* xenotime YPO4 (space group I4_1/amd): DFT (LDA) volume 11.5 Å³/atom; vs lab value: volume = 11.87 Å³/atom (diffraction)
* CuP2 (space group P2_1/c), on the r2SCAN structure: DD-r²SCANH with spin-orbit coupling calculated least direct gap 1.37 eV
* perovskite CaCsCl3: HSEsol energy of formation -2.48 eV/atom
* Fe2(SeO3)3 (space group P63/m): RPBE lattice constant a 8.383 Å, lattice constant c 7.629 Å; vs lab value: a = 7.872, c = 7.326 Å (293 K, diffraction)
* hcp Cd: AM05 elastic constant C33 50.1 GPa, elastic constant C44 19.0 GPa, elastic constant C66 41.2 GPa; vs lab value: C33 = 51.3 GPa (hexagonal, single crystal, 293 K, isothermal), C44 = 18.5 GPa (hexagonal, single crystal, 293 K, isothermal), C66 = 37.5 GPa (hexagonal, single crystal, 298 K)
* monoclinic ThC2: DFT-HSE06 volume 15.4 Å³/atom; vs lab value: volume = 14.69 Å³/atom (diffraction)
* C15 V2Ta (space group Fd-3m): DFT-r2SCAN bulk modulus 208 GPa; vs lab value: bulk modulus = 194 GPa (resonant ultrasound spectroscopy)
* MnBi2Te4 (space group R-3m): PBE+U energy of formation -0.31 eV/atom
* Cu3Au-type Pt3Sc: r²SCAN0 volume 15.5 Å³/atom; vs lab value: volume = 15.50 Å³/atom (diffraction)
* GaVCo2 (space group Fm-3m): PET-OMATPES (a learned potential that was trained on r²SCAN), at its own relaxed structure and not DFT's energy of formation -0.33 eV/atom; vs lab value: formation enthalpy = -113 kJ/mol, or -0.294 eV per atom (at 298 K, by direct synthesis calorimetry)
* rhombohedral CsGeBr3 (space group R3m): BEEF-vdW lattice constant a 8.169 Å, lattice constant c 10.508 Å; vs lab value: a = 7.905, c = 9.976 Å (powder X-ray diffraction)
* Cs2W3O12Te (space group P6_3): optB88-vdW volume 16.3 Å³/atom; vs lab value: volume = 16.03 Å³/atom (296 K, diffraction)
* Ga3Pr3Ge2O10S3 (space group P-62c): DFT-PBE energy of formation -2.09 eV/atom
* CsSbSe2 (space group P2_1/c), on the r2SCAN+rVV10 structure: G0W0 from r²SCAN calculated least direct gap 2.62 eV
* ThOSe (space group P4/nmm): r²SCANh calculated band gap 1.76 eV; vs lab value: band gap = 1.65 eV (single crystal, single-crystal optical absorption)
* 1T-ZrS2, on the r2SCAN+rVV10 structure: evGW0 calculated band gap 2.06 eV; vs lab value: band gap = 1.78 eV (single crystal, optical absorption)
* TaYbBa2O6 (space group Fm-3m): BLYP volume 15.7 Å³/atom; vs lab value: volume = 14.77 Å³/atom (diffraction)
* YIG (Fe5Y3O12): r²SCAN+rVV10, with HSE06's ε∞ static permittivity 16.8; vs lab value: static permittivity = 15 (garnet, microwave frequency)
* hexagonal perovskite Ta4Ba5O15: DFT-r2SCAN energy of formation -3.31 eV/atom
* inverse Heusler Fe2CoSi (space group F-43m): r²SCAN+rVV10 net moment 1.30 μB/atom; vs lab value: saturation moment per atom = 1.248 μB (inverse Heusler Xa (Hg2CuTi type))
* NaInSe2 (space group R-3m): optB86b-vdW calculated band gap 0.98 eV
* cubic VN: HSE06+D3 Debye temperature 933 K; vs lab value: Debye temperature = 420 K (calorimetric)
* GdScS3 (space group Pnma): vdW-DF2 energy of formation -2.20 eV/atom
* Ba(IO3)2·H2O (space group C2/c): MS2 energy of formation -1.11 eV/atom; vs lab value: formation enthalpy = -1337 kJ/mol for Ba(IO3)2(H2O) (monoclinic, 298 K)